Calculated properties

Zn3Mo2O9 (P21/m, No. 11) by DFT-PBEsol → formation energy per atom -1.8 eV atom⁻¹
ScZr4N5, (110) surface slab, ~10 Å thick ({210} of the parent cubic lattice), outermost N replaced by C by DFT-HSE06 → work function Φ 3.0 eV
TiPt2Al (P4/mmm, No. 123), (110) surface, 6.0 Å thick film by DFT-PBEsol → work function Φ 4.6 eV
HfZrS3 (C2/m, No. 12) by DFT-PBEsol → calculated band-gap energy 0.0 eV
Sr3LiPd3 (Cmcm, No. 63) by PET-MAD-S 1.6 (machine-learned potential) → incompressibility 46 GPa
ordered BiSbSe1.5Te1.5, Se-site As (As_Se) (3-fold site) in a sheet, site fraction 1/6 by DFT-r2SCAN → energy of substitution 1.2 eV
PdAu3Al (C2/m, No. 12), neutral N in an interstitial position (N_i), supercell of 30 atoms by DFT-r2SCAN → DOS near EF (about ±0.4 eV) 0.277 states/eV per atom
WCuAl (P3112, No. 151) by PET-MAD-S 1.6 (machine-learned potential) → formation energy per atom 0.2 eV atom⁻¹
Ca4Cu3Al (Pmm2, No. 25), Cu-site Pt (Pt_Cu) (site 1 of 3), site fraction 1/12 by DFT-HSE06 → DOS near EF (about ±0.4 eV) 0.525 states/eV per atom
Mg4GaSn5 (P4/mmm, No. 123), (110) surface, 9.4 Å thick film by DFT-r2SCAN → mean nearest-neighbor separation 3.096 Å, film thickness t from the outermost nuclear positions 7.096 Å, shortest interatomic contact 3.028 Å
PtNiSi (P4/nmm, No. 129), (100) surface, 12.4 Å thick film by DFT-HSE06 → calculated band-gap energy 0.0 eV; vs measured: bulk PtNiSi (P-62m): band gap = 0 eV (metallic, no gap)
YNi2Ga (R-3m, No. 166), (10-10) surface, 11.8 Å thick film by DFT-r2SCAN → specific surface energy 1.7 J/m^2